Computed values

We ran DSH on the copper aluminum bromide CuAlBr4 (I-4) and found that its theoretical band gap is 6.22 eV. Experimentally, CuAlBr4 (P-42c) has an optical gap of 4.39 eV (powder, diffuse reflectance onset).